- B3Ru2 (P6_3/mmc), biaxial ε_∥ = -1%, (0001) plane: r²SCAN mean atomic volume 9.2 Å³/atom [expt.: unstrained B3Ru2 (P63/mmc): volume = 9.36 Å³/atom (diffraction)]
- mullite-type Al4Bi2O9, uniaxial strain ∥ [010]: +2%: PBE (remark: doubtful) reciprocal of the direction-averaged inverse hole effective mass 2.232 m_e